Calculated properties

Compound  Space group  System  Method  Calculated lowest direct bandgap [eV]  experiment
KLaZr$_{2}$O$_{6}$  Amm2  -  PBE0  5.889  -
lithium tantalate (LiTaO$_{3}$)  Cmcm  -3% (100) biaxial strain, out-of-plane dimension fixed  HSE06  5.360  unstrained LiTaO3 (R3c): smallest direct gap = 4.9 eV (298 K)
SnHfSiO$_{6}$  P2  in the SnGeSiO$_{6}$ lattice  LDA  3.209  -
Li$_{2}$TaAsO$_{6}$  R3  -  HSE06@PBE  4.815  -
GaAl$_{2}$B$_{3}$N$_{6}$  P$\bar{6}$m2  -  LDA  1.659  -
cubic perovskite LAO  -  -  r2SCAN  4.105  LaAlO3 (R-3c): band gap = 5.6 eV (single crystal, optical measurement)
PbGeF$_{8}$  C2/m  in the SnGeF$_{8}$ lattice  PBE0  5.140  -
Sc2O3  R-3c  -  PBE  4.228  Sc2O3 (Ia-3): band gap = 6.0 eV (approximate)
Zn$_{7}$S$_{4}$Se$_{3}$  R3m  +1.6% (0001) biaxial strain, out-of-plane dimension fixed  r2SCAN  1.917  -
BaHf2O6Sr  No. 123  -  PBE  4.072  -
sulfur (S)  P3$_{2}$21  -  HSE06@PBE  3.094  -
Hg$_{2}$Mg$_{2}$S$_{3}$Se  P3m1  -  GW (G₀W₀@PBE)  1.063  -
copper(I) selenide (Cu$_{2}$Se)  Pn$\bar{3}$m  -  revPBE  1.438  Cu2Se (α, Fm-3m): band gap = 1.25 eV
HfZrSi$_{2}$O$_{8}$  Pmmm  -  r2SCAN+rVV10  2.433  -
HfZr$_{3}$O$_{8}$  I$\bar{4}$2m  P = 6 GPa  r2SCAN  4.726  -
marcasite-type osmium diphosphide  -  -  GW (G₀W₀@PBE)  1.027  -